Computed values

RuSb2O6 [P4_2/mnm, tetragonal] / r2SCAN / G-modulus: 86 GPa / elastic modulus: 225 GPa
IrNd6Te5 [C2/m, monoclinic] / r²SCAN+rVV10 / density: 7.44 g/cc / energy relative to competing phases: -57 meV atom⁻¹ / total DOS at the Fermi energy: 0.49 per eV per atom
Al4HfC4 [P-6m2, hexagonal] / r2SCAN / V/N: 12 Å^3/atom
BiHf2 [I4/mmm, tetragonal] / r2SCAN / V/N: 23 Å^3/atom
InAu3AgPd5 [P4/mmm, tetragonal] / r2SCAN / bulk elastic modulus: 154 GPa
Al2HgCu2Te5 [C222_1, orthorhombic] / r²SCAN+rVV10 / density: 5.95 g/cc / energy relative to competing phases: 6 meV atom⁻¹ / crystal binding energy relative to isolated atoms: 3.23 eV atom⁻¹
GdFeSb17As5S36 [P1] / r²SCAN+rVV10 (remark: the magnetic order is undecided) / magnetization M: 0.0 μB per atom
Be5Ag8Li2Ge4SiS20 [I-4, tetragonal] / HSE06 / formation energy from the elements: -0.7 eV atom⁻¹
(310)-oriented CsCl-type MgDy surface / r2SCAN / γ_surf: 1.1 J/m2
AlGa3Cu4Te8 [C2, monoclinic], H_i / the study of a defect (r²SCAN+rVV10, against HSE06's band edges) / formation energy of the defect with the Fermi level at mid-gap, under growth conditions that favour it: 1.76 eV
WCaN2 [P-6m2, hexagonal] / the study of doping limits (r²SCAN, against HSE06's band edges) / n-type doping limit (E_CBM − E_F): 0.99 eV / p-type dopability limit above the valence band edge: -3.19 eV
Ga2LiCsTe2Se2 [P2, monoclinic] / r²SCAN+rVV10 / G-modulus: 12 GPa / elastic modulus: 30 GPa
Mg25Al2O28 [R-3m] / a hybrid's calculation of manganese's light (HSE06 ΔSCF on r²SCAN+U's structure, scaled to measurement) / Mn²⁺ photoluminescence (PL) energy: 1.94 eV
copper(I) sulfide (Cu2S) [P2_1, monoclinic] / r²SCAN+rVV10 / V/N: 14 Å^3/atom [measured: Cu2S (P43212): volume 15.02 Å³/atom (diffraction)]
Li3Ag14GaBr18 [P31m] / r²SCAN+D4 / magnetization M: 0.0 μB per atom
TiZrSrBaN4 [P4mm, tetragonal] / r2SCAN / density: 5.31 g/cc / energy relative to competing phases: 35 meV atom⁻¹ / crystal binding energy relative to isolated atoms: 5.71 eV atom⁻¹